Computed values

PtGeS [Pca2₁, No. 29] by r2SCAN → largest Pockels coefficient 0.55 pm/V, largest n3r 35.7 pm/V, largest n3r over the permittivity along the field 1.62 pm/V
orthorhombic Bi₂Se₃ [Pnma, No. 62] by r2SCAN+rVV10 (remark: without LO-TO splitting) → highest zone-center phonon 193 cm-1 [experimental value: highest zone-centre phonon = 170 cm⁻¹ (orthorhombic Pnma (guanajuatite), 10 K, Raman spectroscopy)]